First-principles data

Q: What does r²SCAN give for ferroelectric lithium tantalate in R3c, #161?
A: The 11 component of the elastic stiffness tensor in Voigt notation is 241 GPa, the 12 component of the elastic stiffness tensor in Voigt notation is 53.7 GPa, the 13 component of the elastic stiffness tensor in Voigt notation is 85.1 GPa, the 33 component of the elastic stiffness tensor in Voigt notation is 285 GPa, the 44 component of the elastic stiffness tensor in Voigt notation is 95.5 GPa and the 14 component of the elastic stiffness tensor in Voigt notation is -7.4 GPa.
In experiments on it, the C11 is 229.8 GPa (single crystal, 298 K, constant field), the C12 is 46.53 GPa (296 K, ultrasonic velocities), the C13 is 80 GPa (trigonal, single crystal, constant electric field), the C33 is 271 GPa (single crystal, 298 K, constant electric field) and the C44 is 94 GPa (single crystal, 298 K, constant field).

Q: What does r²SCAN give for monoclinic LiYW2O8 (lithium yttrium tungstate) in P2/c, #13 (at 300 K)?
A: The cubic anharmonic force as a percentage of the harmonic force at classical thermal displacements is 15, the percentage of the inverse lifetime of heat-carrying phonons due to four-phonon collisions is 10 and the 100 × κ_C/(κ_P + κ_C) is 24.

Task: estimate the r²SCAN result for rhombohedral BeZnS2 in R3m, #160 (remark: signs depend on the cell's orientation).
Answer: piezoelectric strain coefficient d15 0.2 pC/N, piezoelectric strain coefficient d22 1.0 pC/N, piezoelectric strain coefficient d31 -0.1 pC/N and piezoelectric strain coefficient d33 0.1 pC/N

Q: What does r2SCAN+rVV10 give for orthorhombic Fe2RbSe3 in Cmcm, #63 (at 300 K)?
A: The median heat-carrier MFP is 6.6 nm, the median speed of heat-carrying phonons is 1.4 km/s and the τ_median of heat-conducting phonons is 4.4 ps.

Q: What does HSE06 + spin-orbit coupling give for mobile electrons in trigonal Ba3Si6O12N2 in P-3, #147?
A: The maximum PF/τ at 300 K is 2.9 ×10¹⁰ W/(m K² s), the maximum PF/τ at 600 K is 7.7 ×10¹⁰ W/(m K² s) and the maximum PF/τ at 900 K is 13 ×10¹⁰ W/(m K² s).

Task: estimate the r2SCAN+rVV10 and r2SCAN result for CuIn4AlSe8 in P-42m (remark: signs depend on the cell's orientation).
Answer: piezoelectric stress constant (e14) -0.27 C m⁻² and piezoelectric stress constant (e36) -0.22 C m⁻²

Task: estimate the r²SCAN result for orthorhombic AuMg2Sr in Cmcm, #63.
Answer: maximum phonon frequency 246 1/cm, centroid of the phonon DOS 135 1/cm, equivalent Debye temperature for the first phonon frequency moment 260 K, largest gap in the phonon spectrum 18 1/cm, zero-point vibrational energy 25.2 meV atom⁻¹ and heat capacity per unit mass at constant volume and 298 K 0.287 kJ/(kg K)

Q: What does r²SCAN give for tetragonal Ga3CuAs2Te2 in P-4m2, #115?
A: The CBM shift per unit temperature at 300 K excluding lattice expansion is -0.12 meV/K, the zero-point shift ΔE_CBM excluding lattice expansion is -13 meV and the fixed-lattice ΔE_CBM(300 K) is -41 meV.

Task: estimate the r²SCAN result for cubic InPt4Nd in F-43m, #216.
Answer: wavenumber shift per unit pressure of the highest-lying mode 3.3 cm-1/GPa, mode Grüneisen parameter of the highest-frequency phonon 2.46, minimum Grüneisen coefficient of vibrational modes with wavenumbers of at least 50 cm-1 2.3 and bulk modulus B 171 GPa

Q: What does r2SCAN+rVV10 give for rhombohedral arsenic?
A: The mean force-constant self-term for As is 120 N/m.

Q: What does r²SCAN give for orthorhombic LaAlO3 (LAO) in Cmcm, #63?
A: The La root mean square displacement (1D RMSD) at 0 K is 0.033 Å, the Al root mean square displacement (1D RMSD) at 0 K is 0.043 Å and the O root mean square displacement (1D RMSD) at 0 K is 0.058 Å.

Q: What does r²SCAN give for Li2O in P42/mnm?
A: The heat capacity per unit mass at constant volume and 298 K is 1.75 kJ/(kg K).